DFT results

[PBEsol] ordered Cd0.75Mg0.25Se0.75Te0.25 in P3m1: average electron effective mass = 0.08 m₀
[HSE06+D3(BJ)] monoclinic GaTe in C2/m: theoretical electronic band gap = 1.53 eV [measured: band gap 1.69 eV (298 K)]
[PET-MAD-S 1.6+D3(BJ) (machine-learned potential)] InS3Si in P-31m, +1% biaxial strain parallel to (0001), zero out-of-plane strain: lowest optical phonon frequency at Γ (imaginary shown as negative) = 58.65 cm-1
[HSE06] S3Se3Sn5Zn in R3: theoretical electronic band gap = 0.40 eV
[r²SCAN] TaNb5N6 in P-6m2: atomic volume = 10.6 Å³/atom
[PBEsol] Al3Pd2RuZr3 in P-62m: near-Fermi-level density of states (DOS, window half-width ≈ 0.2 eV) = 0.809 states/eV per atom, Hill-averaged shear modulus G_H = 31.00 GPa, Young's modulus (Voigt–Reuss–Hill average) = 86.91 GPa, second-order elastic constant C11 = 174.6 GPa, second-order elastic constant C12 = 144.9 GPa, second-order elastic constant C13 = 121.5 GPa
[MACE-MPA-0 (machine-learned potential)] GaHfTa in Ima2: lowest optical phonon frequency at Γ (imaginary shown as negative) = 52.78 cm-1
[r²SCAN+D3(BJ)] As2Cl2O6Ti in P-3 (remark: doubtful): directionally averaged hole effective mass (harmonic mean) = 3.432 m₀
[AM05] B2NP in P-4m2, at 2 GPa: atomic volume = 8.6 Å³/atom
[PBEsol] Cu2Sn2Zr in I4/mmm: lowest optical phonon frequency at Γ (imaginary shown as negative) = 48.18 cm-1
[r²SCAN] AgCaGe2Si in I4mm: near-Fermi-level density of states (DOS, window half-width ≈ 0.2 eV) = 0.222 states/eV per atom, directionally averaged bare plasma frequency = 5.530 eV, unscreened plasma energy in the basal plane = 6.603 eV, c-axis unscreened plasma energy = 2.135 eV, ρ_0λ averaged over transport directions = 18.72 10⁻¹⁶ Ω m², resistivity–mean free path product in the basal plane = 13.60 10⁻¹⁶ Ω m²
[mTASK] HfAuAl in F-43m: average electron effective mass = 0.39 m₀
[r²SCAN] MoNb3W2 in P2/m, +0.75% uniaxial deformation along [001]: atomic volume = 16.8 Å³/atom
[LDA] Se2SnZn in Pmmn: R(589 nm) = 49.84 %, n(589 nm) = 3.876, n(193 nm) = 1.628, optical constant k at λ = 193 nm = 1.964
[MACE-MPA-0 (machine-learned potential)] Fe3VZr2 in R-3m: atomic volume = 15.0 Å³/atom
[r²SCAN+D3(BJ)-ATM] K2NiF4-type O4Sr2Ti, under +3.6% shear between [110] and [001]: total (electronic + ionic) dielectric constant = 53.5 [measured: unstrained O4Sr2Ti (Ruddlesden-Popper n=1, I4/mmm): static permittivity 37.4 (ceramic, 300 K, dielectric measurement)]
[LDA] FMnSe in P3m1: magnetic moment = 1.33 Bohr magnetons per atom
[MACE-MPA-0+D3(BJ) (machine-learned potential)] ordered Ag2SnSe1.5S0.5Te in P1: lowest optical phonon frequency at Γ (imaginary shown as negative) = 18.46 cm-1
[r²SCAN] ZnZr2 in C2/m: heat of formation = -0.20 eV atom⁻¹
[PET-OMAD-S (machine-learned potential)] AlGaSe3TeZn in P1: lowest optical phonon frequency at Γ (imaginary shown as negative) = 68.64 cm-1
[rVV10] Nb3S2 in I4/mmm: compression modulus = 75 GPa
[MACE-MPA-0 (machine-learned potential)] OS7Si4 in P1 (remark: without LO-TO splitting): highest Γ-point phonon frequency = 899 cm-1
[r²SCAN+D4+SOC] ordered Ba0.5Sr0.5CuP in P-3m1: near-Fermi-level density of states (DOS, window half-width ≈ 0.2 eV) = 0.136 states/eV per atom
[M11] F6NiSr in R-3m: theoretical E_g^dir = 9.738 eV
[LDA] CsIrO6Rb2 in Fm-3m (remark: doubtful): directionally averaged hole effective mass (harmonic mean) = 7.255 m₀
[r²SCAN] MoSn2 in I4/mcm: near-Fermi-level density of states (DOS, window half-width ≈ 0.2 eV) = 0.423 states/eV per atom, directionally averaged bare plasma frequency = 3.096 eV, unscreened plasma energy in the basal plane = 3.256 eV, ρ_0λ averaged over transport directions = 26.59 10⁻¹⁶ Ω m², resistivity–mean free path product in the basal plane = 25.31 10⁻¹⁶ Ω m²
[PET-OMat-S (machine-learned potential)] MgRhZnZr in F-43m: atomic volume = 17.2 Å³/atom
[r²SCAN] ZnSbS in Pmn21 (remark: doubtful: two programs disagree under PBEsol): b-axis lattice constant = 7.469 Å
[PET-MAD-S 1.6 (machine-learned potential)] AuLaO2 in R-3m, cell parameters taken from AgLaO2: lowest optical phonon frequency at Γ (imaginary shown as negative) = 82.97 cm-1
[PBEsol] TiIrCu in Cmcm, at 2.5 GPa: theoretical electronic band gap = 0.00 eV
[r²SCAN+SOC] Ag3Al5 in P2/m: near-Fermi-level density of states (DOS, window half-width ≈ 0.2 eV) = 0.290 states/eV per atom
[HSEsol] Ca3GaO in Pm-3m, (001) in-plane biaxial strain of -1.6%: near-Fermi-level density of states (DOS, window half-width ≈ 0.2 eV) = 0.502 states/eV per atom